DFT-PBEsol predicts that Ti3VCN (Imm2) has a D(E) averaged from about 0.2 eV below to about 0.2 eV above EF of 0.508 states/eV per atom, a G_VRH of 110.1 GPa, a Young's modulus (Voigt–Reuss–Hill average) of 277.6 GPa, a Hill-averaged Poisson ratio of 0.261, a longitudinal sound velocity vl (polycrystalline) of 8.235 km s⁻¹ and an isotropic aggregate VS of 4.684 km s⁻¹.
DFT-r2SCAN gives CaSn3Te4 (Pm-3m) a V/N of 32.5 Å³ per atom.
PBEsol+DMFT gives Cs₂MnF₂Cl₄ (I4/mmm, #139) a computed energy gap of 1.44 eV.
As measured, Sb2SeTe2 (R-3m) has a highest zone-centre phonon of 168 cm⁻¹ (rhombohedral tetradymite-type, 300 K, polarised micro-Raman). PET-OMAD-S+D3(BJ) (machine-learned potential) gives tetradymite-type Sb2SeTe2 (R-3m) (remark: without LO-TO splitting) a top zone-centre optical mode of 176 1/cm.
MACE-MPA-0 (machine-learned potential) predicts that Ti₆Ge₂Si (P6̄2m, #189) has an elastic constant C44 of 107.7 GPa, a Hill-averaged Poisson ratio of 0.275, a longitudinal sound velocity vl (polycrystalline) of 6.969 km s⁻¹, an isotropic aggregate VS of 3.882 km s⁻¹ and a Debye temperature ΘD from the average sound velocity of 511.1 K.
DFT (LDA) predicts that NaGaGeS₄ (I4̄, #82) has a V/N of 22.7 Å³ per atom.
PET-MAD-S 1.6 (machine-learned potential) predicts that ordered InP₀.₇₅As₀.₂₅ (P3m1, #156) (+2.4% uniaxial strain along [0001]) has a V/N of 26.7 Å³ per atom.
DFT-PBEsol gives BeCd₄S₂Se₃ (Imm2, #44) a V/N of 24.2 Å³ per atom.